Simulation summary

At the PET-OMat-S (machine-learned potential) level, ordered In$_{0.8}$Al$_{0.2}$P (space group R3m, rhombohedral) (-1.2% (10$\bar{1}$0) biaxial strain) shows a strain energy of 2.715 meV/atom and an avg. in-plane stress (+ = tension) of -1.471 GPa.
At the DFT (LDA) level, ordered Zr$_{0.5}$Ti$_{0.5}$N (space group R$\bar{3}$m, rhombohedral) (remark: doubtful: it includes the strain energy of another functional's geometry) shows a heat of formation of -2.1 eV per atom.
According to DFT-PBEsol, LuWAs3 (space group R-3c) (at 2 GPa) has a relative volume change of -1.935 %.
At the AM05 level, CuF$_{12}$FePt$_{2}$ (space group P$\bar{1}$, triclinic) shows a magnetic moment of 0.3 μ_B/atom.
According to PET-OMAD-S (machine-learned potential), Pb2Zn2Se3Te (space group Pm) has a minimum optical phonon frequency ω$_{min}$ at the Γ point (imaginary modes negative) of 30.51 1/cm.
At the r2SCAN+rVV10 level, H$_{12}$N$_{6}$O$_{4}$Pd (space group C2/m, monoclinic) (+1.2% (001) biaxial strain) shows a strain energy of 0.041 meV/atom and an avg. in-plane stress (+ = tension) of 0.540 GPa.
At the DFT-PBEsol level, B$_{2}$FeMn (space group P2$_{1}$/m, monoclinic) ((001) biaxial strain, ε$_{∥}$ = +1%, ε$_{⊥}$ = 0) shows an average nearest-neighbour interatomic distance of 1.973 Å, a shortest bond length from B to its first coordination sphere of 1.806 Å and a maximum first-shell bond length around boron of 1.808 Å.
At the DFT-r2SCAN level, a nanosheet of Mo$_{3}$Se$_{5}$Te shows a lattice parameter a of 3.359 Å, a lattice constant b of 17.42 Å, an average nearest-neighbour interatomic distance of 2.551 Å and a thickness excluding van der Waals radii of 3.558 Å.
According to DFT-PBEsol, Cu$_{2}$GeO$_{4}$ (space group I$\bar{4}$2m, tetragonal) has a mean density of states in a window of roughly ±0.2 eV centred on E$_{F}$ of 0.471 states/eV per atom.
At the PET-OMat-S (machine-learned potential) level, CdPbSnTe$_{3}$ (space group Cm, monoclinic) (remark: without LO-TO splitting) shows a highest Γ-point phonon frequency of 115 1/cm.
At the DFT-PBE level, Hf$_{2}$N$_{4}$Si (space group Cc, monoclinic) shows a ρ$_{calc}$ of 8.775 g/cm3, an average nearest-neighbour interatomic distance of 1.890 Å, a lattice parameter a of 6.747 Å, a lattice constant b of 10.50 Å, a lattice constant c of 5.769 Å and a β (conventional cell) of 125.2 degrees.
At the PW91 level, a nanosheet of PdPtS$_{2}$Se$_{2}$ (ε = +1.5% along the shortest lattice translation, zero transverse strain) (remark: doubtful) shows an E$_{vac}$ − E$_{CBM}$ of 4.6 eV.
According to PET-OMat-S (machine-learned potential), ordered AlAs$_{0.5}$Sb$_{0.5}$ (space group P$\bar{4}$m2, tetragonal) has a minimum optical phonon frequency ω$_{min}$ at the Γ point (imaginary modes negative) of 77.94 1/cm.
Experimentally, unstrained InSb (F-43m) has a volume of 33.85 Å³/atom (diffraction). According to PET-MAD-S 1.6 (machine-learned potential), rock-salt InSb (space group Fm-3m) (+1% uniaxial strain along [111]) has a V/N of 28 Å³ per atom.
In the lab, Tl3Y (Pm-3m) shows a volume of 25.63 Å³/atom (diffraction). At the DFT-PBE level, AuCu3-type Tl$_{3}$Y shows a V/N of 27 Å³ per atom.
In experiments on GaAs (cubic, F-43m), the bulk modulus is 75 GPa. At the DFT-PBEsol level, GaAs (gallium monoarsenide) (space group P6$_{3}$/mmc, hexagonal) shows a bulk modulus of 77 GPa.
At the DFT-PBE level, ordered In$_{0.5}$Ga$_{0.5}$P (space group P3m1, trigonal) shows a V/N of 24 Å³ per atom.
At the PET-OMat-S+D3(BJ) (machine-learned potential) level, LiInTe$_{2}$ (lithium indium ditelluride) (space group R3m, rhombohedral) (-1% (0001) biaxial strain) shows a V/N of 31 Å³ per atom.
At the DFT-PBEsol level, a nanosheet of GaSe (gallium monoselenide) shows an E$_{vac}$ − E$_{CBM}$ of 3.8 eV.
At the rev-vdW-DF2 level, BiGeSbSe$_{4}$ (space group R3m, rhombohedral) (remark: doubtful: the gap is so narrow that the bands may be inverted) shows a hole effective mass (harmonic mean over directions) of 0.302 mₑ.
At the DFT-PBEsol level, gamma-trisilicon tetranitride (space group Fd$\bar{3}$m, cubic) (+1.2% (001) biaxial strain) (remark: doubtful) shows a hole effective mass (harmonic mean over directions) of 0.793 mₑ.
According to LDA (VWN), CoCu2Al3 (space group Fmm2) has a mean density of states in a window of roughly ±0.2 eV centred on E$_{F}$ of 0.503 states/eV per atom.
According to r2SCAN+D3(BJ), ordered W$_{0.25}$Mo$_{0.75}$S$_{1.5}$Se$_{0.5}$ (space group Cm, monoclinic) (+3% (100) biaxial strain) has a calculated lowest direct band-gap energy E$_{dir}$ of 1.104 eV.
At the DFT-r2SCAN level, ordered ZnSe$_{0.5}$Te$_{0.5}$ (space group P3m1, trigonal) shows a V/N of 26 Å³ per atom.